According to DFT-PBEsol, Y₂O₂Te (space group I4/mmm, no. 139) (+1% biaxial strain in the (001) plane) has a (001) out-of-plane strain of -0.658 %. At the DFT (LDA) level, In₂Ga₃AuAs₆ (space group P3m1, no. 156) shows a D_calc of 6.237 g/cc, a mean nearest-neighbour distance of 2.472 Å, a cell parameter a of 4.077 Å, a cell parameter along the c axis of 20.07 Å and an avg. NN distance at the As site (4 neighbors) of 2.502 Å. According to r2SCAN+D3(BJ), AlBN₂ (space group Pmm2, no. 25) (at 4 GPa) has a mean atomic volume of 10.6 Å³/atom. According to DFT-PBEsol, Pb₃CdSnS₅ (space group I4mm, no. 107) (remark: doubtful: the gap is so narrow that the bands may be crossed or inverted) has a theoretical lowest direct bandgap of 0.174 eV. According to MACE-MPA-0 (machine-learned potential), WN (space group P63mc) (+2% biaxial strain in the (0001) plane) has a mean atomic volume of 12.0 Å³/atom. In experiments on unstrained WN (P-6m2), the volume is 10.23 Å³/atom (diffraction). At the PBE+D3(BJ) level, Li₂Ag₃In₃ (space group Cm, no. 8) (+1.5% biaxial strain in the (001) plane) shows a mean atomic volume of 18.6 Å³/atom. At the HSE06@PBE level, CsRbFCl (space group P4mm, no. 99) shows a theoretical energy gap of 6.21 eV. At the RPBE level, MgSiNSb (space group P3m1, no. 156) (-1% uniaxial strain along [0001]) shows a lowest Γ-point phonon frequency excluding acoustic modes (imaginary reported as negative) of 116.6 cm-1.